DFT results

Gd2Mo4Si5 in No. 72
functional: PBE+U
net magnetic moment μ: 1.29 μB/atom

NiS (nickel(II) sulfide) in No. 36, keeping the MnS lattice
functional: DFT (LDA)
net magnetic moment μ: 0.00 μB/atom

Ta7Fe6 in R-3m
functional: WC
net magnetic moment μ: 0.49 μB/atom

Heusler MnNi2Sb in Fm-3m
functional: DFT (LDA)
net magnetic moment μ: 0.98 μB/atom
lab value: saturation moment per atom 0.8175 μB (low-temperature magnetization)

WReS4 in No. 187
functional: DFT (PBE)
net magnetic moment μ: 0.10 μB/atom

B2 iron monoaluminide, biaxial ε_∥ = -1%, (001) plane
functional: DFT (PBE)
net magnetic moment μ: 0.36 μB/atom

FeCoNi2 in No. 8, biaxial ε_∥ = +2%, (001) plane
functional: DFT (LDA)
remark: doubtful
net magnetic moment μ: 1.31 μB/atom

Ni in Fm-3m
functional: DFT (r2SCAN)
net magnetic moment μ: 0.73 μB/atom
lab value: saturation moment per atom 0.6 μB (fcc)

WVSTe3 in No. 156
functional: rVV10
net magnetic moment μ: 0.15 μB/atom

Re2S2SeTe in No. 156
functional: DFT (LDA)
net magnetic moment μ: 0.00 μB/atom

MnFe3Pt2Co2 in No. 47
functional: DFT (PBEsol)
remark: doubtful
net magnetic moment μ: 1.91 μB/atom

Cs2Co3ZrF12 in No. 166
functional: DFT (r2SCAN)
net magnetic moment μ: 0.17 μB/atom

half-Heusler DyPtBi, biaxial ε_∥ = -1.5%, (001) plane
functional: DFT (PBE)
remark: doubtful: the cells may be in different spin or electronic states, so their differences needn't come from the stated change
net magnetic moment μ: 1.59 μB/atom

EuAlGe in P-6m2
functional: DFT (PBEsol)
net magnetic moment μ: 2.32 μB/atom

Au2CdMnCl6 in No. 146
functional: TPSS
net magnetic moment μ: 0.50 μB/atom

LaVO2S in No. 123
functional: DFT (r2SCAN)
remark: doubtful
net magnetic moment μ: 0.38 μB/atom